First-principles data

Measurements on Fe3Ga (Pm-3m) find a volume of 12.45 Å³/atom (diffraction). Within PET-OMat-S (machine-learned potential), D019 Fe3Ga (P63/mmc) is found to have a volume of 12.2 Å³/atom.
YNbO4 (001) (P21) (15.8 Å film) was studied in PBEsol, where its ionization potential equals 3.57 eV.
Within PBEsol, Pt2Ni2SiGe3 (Pm) is found to have a density of states within about 0.4 eV of the Fermi level of 0.329 states/eV per atom.
Within HSE06@PBE, AlBN2 (010) (Cm) (6.8 Å film) is found to have a computed band gap of 3.08 eV.
A neutral Te vacancy (next to 2 Mo and 1 Re) in MoReS2Te2 (Imm2) (24-atom cell, from the pure elements) was studied in PBE, where its formation energy equals 1.72 eV.
Within LDA, L10 PdPt (101) (9.0 Å film) is found to have a work function of 5.80 eV.
Within LDA, a neutral B interstitial in C15 HfZn2 (Fd-3m) (24-atom cell) is found to have a density of states within about 0.4 eV of the Fermi level of 0.754 states/eV per atom.
In the lab, Si3N4 (amorphous) shows a band gap of 5.0 eV (298 K). Within PBE0@PBE, β-Si3N4 (P63/m) is found to have a computed band gap of 6.45 eV.
Within PBE, a substitutional aluminum impurity at the silicon site in ordered Sn0.25Si0.25Ge0.5 (R3m) (1 in 7) is found to have a density of states within about 0.4 eV of the Fermi level of 0.128 states/eV per atom.
GaAl2 (C2/m) was studied in PBE (remark: doubtful: it includes the strain energy of another functional's geometry), where its formation energy equals 0.03 eV/atom.
Within r2SCAN+D3(BJ), a substitutional carbon impurity at the nitrogen site (next to 6 Ta) in TaWN2 (Pmm2) (1 in 12) (remark: doubtful: it includes the strain energy of another functional's geometry) is found to have a substitution energy of 0.61 eV.
Li2N2S3O3 (C2) was studied in LDA (remark: doubtful: the cell and its end members may not have kept one structure), where its energy of mixing from LiNO3 and LiNS3 in the R-3c structure equals 89.78 meV/atom.